First-principles data

BaAuGa₃ [I4mm, tetragonal] / DFT-r2SCAN / mean atomic volume 22.6 Å^3/atom
C₂H₂Cl₂N₂PbS₂ [P2₁2₁2₁, orthorhombic] / r2SCAN+rVV10 / mean atomic volume 16.9 Å^3/atom; vs experimental value: volume = 17.56 Å³/atom (293 K, diffraction)
Ba₃OsN₃ [P6₃/m, hexagonal] / DFT-r2SCAN / mean atomic volume 23.2 Å^3/atom
CsAcMo₂O₇ [P4/mmm, tetragonal] / r2SCAN+U / mean atomic volume 15.5 Å^3/atom
ordered TiTe₁.₅Se₀.₅ [P3̄m1, trigonal] / r2SCAN+rVV10 / mean atomic volume 26.2 Å^3/atom
Rb2Tl2GeO4 [P21/m] / r2SCAN+rVV10 / mean atomic volume 20.1 Å^3/atom
Rb₂SnW₃O₁₂ [C2, monoclinic] / DFT-r2SCAN / mean atomic volume 15.6 Å^3/atom
CaCu₂In₄ [Pnma, orthorhombic] / DFT-r2SCAN / mean atomic volume 21.0 Å^3/atom